Computed values

We ran r2SCAN meta-GGA on Ti$_2$NbTa$_2$C$_5$ (titanium niobium tantalum carbide) in Imm2 and found that its lattice constant a is 3.127 Å, its lattice constant b is 4.428 Å, its lattice constant c is 15.60 Å, its density is 9.384 g/cm³ and its mean distance to the nearest neighbour is 2.194 Å.

When TiGeO$_4$ in F-43m is calculated with DFT (PBEsol), the calculated smallest direct gap is 4.367 eV.

We ran DFT (PBEsol) on zinc-blende indium(III) nitride ((001) in-plane biaxial strain of -0.8%) and found that its volume is 15.4 Å³ per atom. As measured, unstrained InN (P63mc) has a volume of 15.39 Å³/atom (diffraction).

We ran WC on SrIBr in P4/nmm (at 0.5 GPa) and found that its calculated band gap is 3.03 eV. In the lab, SrIBr (Pnma) at ambient pressure shows an optical gap of 5.7 eV (78 K).